Within r2SCAN+D3(BJ)-ATM, CdSr2As2 (Cmc21) is found to have a V/N of 28.5 Å³/atom. In experiments on CdSr2As2 (Cmc21), the volume is 28.52 Å³/atom (150 K, diffraction).
A Hf-on-Y substitution (14-fold site) in Ir3Y5 (P63/mcm) (1 in every 20 substituted) was studied in HSE12s, where its density of electronic states g(E) within roughly 0.4 eV on either side of the Fermi level equals 0.629 states/eV per atom.
the NiPt2Fe(100) surface (I-4m2) (t_film = 3.7 Å) was studied in DFT-HSE06, where its calculated band gap E_g equals 0.00 eV.
ZrMn6AlIn5 (P-6m2) was studied in DFT-r2SCAN, where its density of electronic states g(E) within roughly 0.4 eV on either side of the Fermi level equals 0.548 states/eV per atom, its spin polarization near the Fermi level equals -33.66 % and its maximum site-projected spin moment equals 3.752 Bohr magnetons.
the RhBaGe3(100) surface (I4mm) (t_film = 11.3 Å) was studied in DFT-r2SCAN, where its surface energy σ equals 0.82 J/m².
the BiScO4(001) surface (P2/c) (t_film = 5.3 Å) was studied in DFT-HSE06, where its conduction band minimum below the vacuum level equals 5.72 eV.
Within DFT-PBEsol, a neutral P-on-N antisite in Ga4NP2As (Pmm2) (32-atom cell) is found to have a calculated maximum bandgap in the neighbourhood of the Fermi energy of 0.226 eV and a calculated E_LUMO − E_HOMO of 0.226 eV.
Within DFT-r2SCAN, MoCa2O5 (C2) is found to have a calculated maximum bandgap in the neighbourhood of the Fermi energy of 3.321 eV and a calculated E_LUMO − E_HOMO of 3.321 eV.
the CuGePSe(11-20) surface (R3m) (t_film = 13.4 Å) was studied in DFT-HSE06 (remark: doubtful), where its calculated band gap E_g equals 0.41 eV.
Within r2SCAN+D3(BJ), a sheet of GaSe2 (P-1) (1 layer) is found to have a conduction band minimum below the vacuum level of 3.81 eV.
Within DFT-HSE06, the Ag2Sr2Ge(010) surface (C2/c) (t_film = 8.9 Å) (remark: doubtful: it includes the strain energy of another functional's geometry) is found to have a surface energy σ of 0.66 J/m².
Al5P4Sb (I-4) was studied in DFT-PBEsol, where its bulk modulus B equals 79 GPa.
Within DFT-HSE06, an Al-on-Sn substitution (next to 4 Hf, 4 Nb and 1 Zr) in Sn2Nb2ZrHf (I4mm) (1 in every 10 substituted) is found to have a substitutional energy of 0.34 eV.
The (010) surface of phosphorus(V) bromide (PBr5) (Pbcm) (t_film = 8.8 Å) was studied in DFT-HSE06 (remark: doubtful: it includes the strain energy of another functional's geometry), where its surface energy σ equals 0.04 J/m².
Within r2SCAN+D3(BJ), D022 Pd3Nb (I4/mmm) is found to have a density of electronic states g(E) within roughly 0.4 eV on either side of the Fermi level of 0.467 states/eV per atom.
Within rev-vdW-DF2, the (100) surface of CaAg2GeS4 (I222) (13.5 Å film) is found to have a conduction band minimum below the vacuum level of 4.88 eV.
PtIr3Hf12 (Fm-3) was studied in DFT-PBEsol, where its formation enthalpy equals -0.48 eV per atom.
The (110) surface of SrY2Te4 (Cmcm) (8.3 Å film) was studied in HSE12, where its calculated E_g^dir equals 2.778 eV.
the Ni3CoFe3(11-20) surface (R3m) (t_film = 3.7 Å) was studied in DFT-PBEsol, where its net spin moment equals 1.78 μB per atom.
Within r2SCAN+D3(BJ), Sn2NbZrSe8 (Pm) is found to have a density of electronic states g(E) within roughly 0.4 eV on either side of the Fermi level of 0.245 states/eV per atom.
Within DFT-r2SCAN, a Ta-on-Sc substitution in AlCu2Sc (Fm-3m) (1 in every 8 substituted) is found to have a substitutional energy of 1.10 eV.
The (11-20) surface of CoPt3 (R-3m) (5.4 Å film) was studied in DFT-PBEsol, where its net spin moment equals 0.72 μB per atom.
the ThNa2K2O4(001) surface (C2/m) (t_film = 21.3 Å) was studied in DFT-r2SCAN, where its calculated band gap E_g equals 2.09 eV.
Within MACE-MPA-0 (machine-learned potential), a neutral vacant Ca site (8-fold site) in Cu2Ca3O4Br2 (I4/mmm) (33-atom cell, chemical potentials of the pure elements) (remark: doubtful: it includes the strain energy of another functional's geometry) is found to have an E_f of 5.78 eV.
A sheet of AgBrCl (P21/m) (N = 2 layers) was studied in HSE06+D3(BJ), where its density of electronic states g(E) within roughly 0.2 eV on either side of the Fermi level equals 0.602 states/eV per atom.
Within DFT-r2SCAN, the (100) surface of URh2Ge2 (P4/nmm) (6.2 Å film) (remark: not the ground state) is found to have a density of electronic states g(E) within roughly 0.2 eV on either side of the Fermi level of 1.148 states/eV per atom and a spin polarization near the Fermi level of -5.64 %.
Within MACE-MPA-0 (machine-learned potential), the ZnCoY2(110) surface (P4/mmm) (t_film = 7.2 Å) is found to have a surface energy σ of 1.04 J/m².
Within BLYP, the (100) surface of Au3Al2 (Pnma) (6.0 Å film) is found to have an electron work function of 3.96 eV.
A Ge-on-C substitution in copper(I) dicyanamide (CuC2N3) (Cmcm) (1 in every 12 substituted) was studied in DFT-r2SCAN (remark: doubtful), where its calculated maximum bandgap in the neighbourhood of the Fermi energy equals 1.361 eV.
Within PET-OMat-S (machine-learned potential), NbTl2CsTe3Se (Cm) is found to have a V/N of 40.3 Å³/atom.
Within PET-OMat-S (machine-learned potential), PdSc (Cmcm) is found to have a V/N of 18.9 Å³/atom. Measurements on PdSc (Pm-3m) find a volume of 17.69 Å³/atom (diffraction).
Within DFT-r2SCAN, a neutral vacant Pd site in Pd2Ta3 (I4/mmm) (25-atom supercell, Pd-rich conditions) is found to have an E_f of 2.29 eV.